At the PBEsol+DMFT at 600 K with a fixed double counting level, Mn₂BiSb in P-3m1, no. 164 (double counting: fixed, kelvin: 600) shows a relative DMFT spectral weight of the magnetic ions at the poorer gap edge (taken as 0 for no gap or a gap set by a wide band) of 0.0 %.
According to DFT-r2SCAN, Th₃MnSb₄N₂ in P4mm, no. 99 has a highest magnetic moment on any atom of 4.05 μB, a spontaneous magnetization of 0.00 T, an absolute value of the spin polarization at EF of 0.0 % and a FM stabilisation energy against the most favourable competing order of -214 meV per magnetic atom.
According to r2SCAN+rVV10, CsAuSe₃ in C2/c, no. 15 (gap: HSE06, wavelength: 589, thickness: 500) has a computed Kane parameter Ep for the transition across the lowest direct bandgap of 0.35 eV.
At the DFT-r2SCAN level, CsPt₃Pb in Pmmn, no. 59 shows a D_calc of 11.12 g/cc, a cohesive energy Ec of 4.29 eV per atom and a DOS at the Fermi level of 0.68 per eV per atom.
According to PBEsol+DMFT at 600 K, paramagnetic, scacchite (MnCl₂) in R-3m, no. 166 (double counting: following, kelvin: 600) has a PM-phase electronic gap within DMFT of 5.0 eV, a largest PM-state long-lived site magnetic moment along one axis calculated with DMFT of 4.9 μB and a largest single-axis instantaneous local moment from dynamical mean-field theory of 4.88 μB.
According to r2SCAN+U, NiMnIn2O6 in P21/c has a modulus of rigidity of 87 GPa and an elastic modulus of 227 GPa.
According to DFT-r2SCAN, Ho₃Pd₄Ge₄ in Immm, no. 71 has a heat of formation of -0.96 eV per atom.
At the DFT-HSE06 level, Cs₂Hg₃Te₄ in P4₂/mcm, no. 132 shows a computed band gap of 0.87 eV.
According to DFT-PBE, Na₅NpO₆ in C2/m, no. 12 has an atomic volume of 13.5 Å³ per atom. Measurements on it find a volume of 13.07 Å³/atom (298 K, diffraction).
According to r2SCAN+rVV10, Co₂I₃Cl in C2, no. 5 has a net spin moment of 0.00 μB/atom.
According to DFT-HSE06, Y₂Ti₂O₄Se₃ in I4/mmm, no. 139 has a computed band gap of 1.55 eV.
According to DFT-HSE06, Fr₄SnPo₂Se in Cm, no. 8 has a computed Eg^dir of 2.25 eV.
At the DFT-PBE level, Gd2MgCu in Fm-3m shows a highest magnetic moment on any atom of 7.11 μB, a spontaneous magnetization of 0.00 T, an absolute value of the spin polarization at EF of 0.0 % and a FM stabilisation energy against the most favourable competing order of -6 meV per magnetic atom.
According to r2SCAN linear response, Monte Carlo, Ga₂CrMoO₆ in R3, no. 146 (transition: Néel) has a linear-response Néel temperature TN of 375 K.
At the DFT-PBE level, La₂IrSi₃ in Fmmm, no. 69 shows a D_calc of 7.04 g/cc, an energy above the convex hull of competing phases of 8 meV per atom, a cohesive energy Ec of 5.81 eV per atom and a DOS at the Fermi level of 0.35 per eV per atom.
At the r2SCAN+U level, LiCoGeF₈ in P-1, no. 2 shows an atomic volume of 11.9 Å³ per atom.
According to DFT-r2SCAN, BaRh3B2 in P6/mmm has a heat of formation of -0.48 eV per atom.
According to DFT-r2SCAN, Cs₂Zn₃Al₃P₆ in R32, no. 155 (spin-restricted) has a D_calc of 3.83 g/cc, a cohesive energy Ec of 3.22 eV per atom and a DOS at the Fermi level of 0.29 per eV per atom.
At the r2SCAN+U level, LiFe3O6 in P-31m (remark: the magnetic order is undecided) shows a highest magnetic moment on any atom of 3.99 μB, a spontaneous magnetization of 0.00 T and a FM stabilisation energy against the most favourable competing order of -37 meV per magnetic atom.
According to DFT-r2SCAN, Ag₃SCl in Pm-3m, no. 221 has an atomic volume of 22.5 Å³ per atom.
At the DFT-r2SCAN level, RaPb₄WO₈ in P2/c, no. 13 shows a net spin moment of 0.00 μB/atom.
According to DFT-HSE06, KCu₂IBr₂ in P-4m2, no. 115 has a computed band gap of 2.69 eV.
According to DFT-r2SCAN, Ni2CuSn in Fm-3m has an atomic volume of 12.9 Å³ per atom. Experimentally, it has a volume of 13.05 Å³/atom (diffraction).
At the optB86b-vdW level, Cs₃TlPoS in P-1, no. 2 shows a heat of formation of -0.90 eV per atom.
According to PBE+D3, Li₄SrCa₅ in R-3m, no. 166 has a D_calc of 1.59 g/cc and a DOS at the Fermi level of 1.03 per eV per atom.
According to DFT-r2SCAN, Li₆SiS₄I₂ in P2₁, no. 4 has a net spin moment of 0.00 μB/atom.
At the DFT-r2SCAN level, rutile-type RuO₂ (spin-restricted) shows a heat of formation of -1.18 eV per atom. When RuO2 (P42/mnm) is measured, the formation enthalpy is -72.8 kcal/mol (298 K).
According to HSE06+D3, NaPbF₃ in P6₃, no. 173 has a computed Eg^dir of 6.08 eV, a D_calc of 5.86 g/cc and an energy above the convex hull of competing phases of 74 meV per atom.
According to r2SCAN+rVV10, ThCr2Si2-type SrRh₂As₂ has a D_calc of 7.52 g/cc, an energy above the convex hull of competing phases of -25 meV per atom, a cohesive energy Ec of 4.83 eV per atom and a DOS at the Fermi level of 0.60 per eV per atom.
At the DFT-r2SCAN level, V₂SiO₄ in Fd-3m, no. 227 (bands: r2scan) shows a frontier d-band width W of 3.98 eV, a magnitude of the largest tight-binding hopping matrix element of the frontier d bands of 0.583 eV and a variation in orbital energy among the frontier d orbitals of 0.21 eV.
According to DFT-HSE06, Ba2HgBi2 in Ibam has a computed band gap of 0.00 eV.
At the DFT-r2SCAN level, Al₂SiO₂N₂ in Pm, no. 6 shows an atomic volume of 11.2 Å³ per atom.